Benchmark for SiBiTe3 (R-3)

### Lattice constant a
| source | value | notes |
|---|---|---|
| experiment | 7.27 Å | powder X-ray diffraction |
| HSE06+D3 | 7.278 Å | calculated |
| r2SCAN+D3(BJ) | 7.297 Å | calculated |